Computed values

[PBEsol] Ag2Au5 in R-3m, -0.75% biaxial strain in the (0001) plane: density of electronic states g(E) within roughly 0.2 eV on either side of the Fermi level = 0.284 states/eV per atom
[WC] Zr2WVN4 in Cm: density of electronic states g(E) within roughly 0.2 eV on either side of the Fermi level = 0.415 states/eV per atom
[vdW-DF2] antiperovskite Ag3SI in Pm-3m: energy per atom referenced to the R32 structure = 28.09 meV/atom
[PBEsol] PbTlClI2 in P4/mmm, at 4.5 GPa: a-axis lattice constant = 5.911 angstrom, c-axis lattice parameter = 5.217 angstrom, mass density = 6.385 g/cm3, ⟨dNN⟩ = 3.014 angstrom, minimum first-shell coordination distance d_min of Pb = 2.608 angstrom, maximum first-shell bond length around lead = 2.608 angstrom
[PBE] ZrAlN2 in R-3m, on the lattice of AlMoN2: density of electronic states g(E) within roughly 0.2 eV on either side of the Fermi level = 0.235 states/eV per atom, mean Fermi velocity ⟨vF⟩ = 7.135 10⁵ m/s
[MACE-MPA-0 (machine-learned potential)] TiSe2O6 in P21/c, -0.8% biaxial strain in the (001) plane: cell volume per atom = 15.0 Å³/atom; vs experiment: unstrained TiSe2O6 (P21/c): volume = 13.75 Å³/atom (diffraction)
[PBE+D3(BJ)] Sn3MgO4 in P4mm: average electron effective mass = 0.42 mₑ
[PBEsol] Ti4Si3Ge in P2/m, -0.5% biaxial strain in the (001) plane: computed band gap Eg = 0.00 eV
[r²SCAN] chalcopyrite CdGeAs2 in I-42d, +1.5% biaxial strain in the (001) plane, other dimensions held (remark: doubtful: differences from other cells or methods may come from unequal k-meshes, smearings or other settings): lowest zone-center optical phonon frequency (negative if imaginary) = 48.85 cm^-1
[r²SCAN+D3(BJ)] orthorhombic SiSe2 in Ibam: cell volume per atom = 28.0 Å³/atom; vs experiment: volume = 28.25 Å³/atom (diffraction)
[r²SCAN] Co8WTi3 in R3m: density of electronic states g(E) within roughly 0.4 eV on either side of the Fermi level = 1.370 states/eV per atom
[SevenNet-l3i5 (machine-learned potential)] zinc blende CdTe in F-43m, at 1 GPa: cell volume per atom = 35.4 Å³/atom; vs experiment: CdTe (F-43m) at ambient pressure: volume = 34.01 Å³/atom (diffraction)
[r²SCAN] Bi2PbSe4, ultrathin sheet: average electron effective mass = 0.13 mₑ
[SevenNet-l3i5 (machine-learned potential)] Ba4Ti3O10 in Cmce, -2.25% uniaxial strain along [010]: cell volume per atom = 14.2 Å³/atom
[r²SCAN] C, sheet (remark: doubtful): E_vac − EF = 4.27 eV
[PBE+D4] Zn2CdMgO4 in Cm, -2% biaxial strain in the (001) plane: hole effective mass mh* harmonically averaged over directions = 0.514 mₑ